Sn2PtS4Se2 (C2/m), ε_biax = +1% in the (100) plane / rVV10 / lowest zone-center optical phonon frequency (negative if imaginary): 51.25 cm^-1
silver zirconium chloride Ag2ZrCl6 (R-3) / LDA / bulk elastic modulus: 29 GPa
zirconium titanium indium boride ZrTi2InB (P4/mmm) / TM / cell volume per atom: 17.3 A^3/atom
Ti2CuZn (I4/mmm) / PET-OMat-S (machine-learned potential) / single-crystal elastic constant C11: 156.7 GPa / single-crystal elastic constant C12: 77.39 GPa / single-crystal elastic constant C13: 97.76 GPa / single-crystal elastic constant C33: 154.6 GPa / single-crystal elastic constant C44: 75.88 GPa
Ru2GeZn (P4/mmm) / SCAN+rVV10 / E_f: -0.15 eV per atom
rock-salt zirconium(IV) carbide (Fm-3m), ε_biax = -1.5% in the (110) plane / PBEsol / cell volume per atom: 12.4 A^3/atom; vs measured: unstrained ZrC (Fm-3m): volume = 12.98 Å³/atom (298 K, diffraction)
L21 MnRh2Ti / PBEsol / lowest zone-center optical phonon frequency (negative if imaginary): 187.8 cm^-1
lead aluminum hafnium selenide PbAl2HfSe6 (R-3) / PBEsol / Voigt–Reuss–Hill shear modulus: 25.17 GPa / Hill Young's modulus E_H: 63.00 GPa / single-crystal elastic constant C11: 94.10 GPa / single-crystal elastic constant C12: 30.20 GPa / single-crystal elastic constant C13: 21.13 GPa / single-crystal elastic constant C33: 59.16 GPa
Ca6SnO8 (Fm-3m), at 4.5 GPa / HSE06 / computed E_g (direct): 5.081 eV
MgC2 (P42/mnm), +1% biaxial strain in the (001) plane / HSE06+BSE / real part of the complex refractive index at 589 nm with excitonic effects: 2.098
intermetallic TaAl5 (P4/mmm) / r2SCAN+SOC / computed energy gap: 0.00 eV
Ba2ZrS2Te2 (I4/mmm) / PBEsol (remark: without LO-TO splitting) / highest phonon wavenumber at q = 0 (without LO–TO splitting): 331 cm^-1
TiAs2O6F2 (P-3), in the unit cell of TiP2O6F2 / HSE06+D3 / computed energy gap: 5.16 eV
Cd2Si2PAs3 (C2) / LDA / E_f: -0.12 eV per atom
HfTaTi2N4 (Pmmm) / r²SCAN / E_f: -1.70 eV per atom
tritantalum pentanitride (Ta3N5) (Cmcm), +2.25% equibiaxial strain in (010), other strain components zero / HISS+SOC / computed E_g (direct): 2.997 eV
Al5InSbAs5 (Cm) / r2SCAN+SOC (remark: doubtful: it includes the strain energy of another functional's geometry) / E_f: -0.26 eV per atom
GeSiO4 (Cmmm) / rigid-ion Morse (force field) / lowest zone-center optical phonon frequency (negative if imaginary): 189.2 cm^-1
In5GaN2Bi4 (C2) / r2SCAN+SOC / E_f: 0.11 eV per atom
Zr4CuZn (P4/mmm), on the lattice of Ti4CuZn / HSE06 / computed energy gap: 0.00 eV
SiGe (Pmma) / LAK / cell volume per atom: 22.1 A^3/atom
gold gallium selenide AuGaSe2 (I-42d) / r²SCAN / cell volume per atom: 24.5 A^3/atom
niobium titanium silicide NbTiSi (I4/mmm) / HSE06 / cell volume per atom: 15.6 A^3/atom
hexagonal Mn3Ge (P63/mmc), -1.5% uniaxial strain parallel to [0001] / OFR2 / D(E) averaged from about 0.2 eV below to about 0.2 eV above E_F: 0.627 states/eV per atom / spin polarisation near the Fermi level: -21.86 % / maximum site-projected spin moment: 3.166 μ_B; vs measured: unstrained Mn3Ge (hexagonal, P63/mmc): ordered moment = 2 μB (for Mn, neutron diffraction)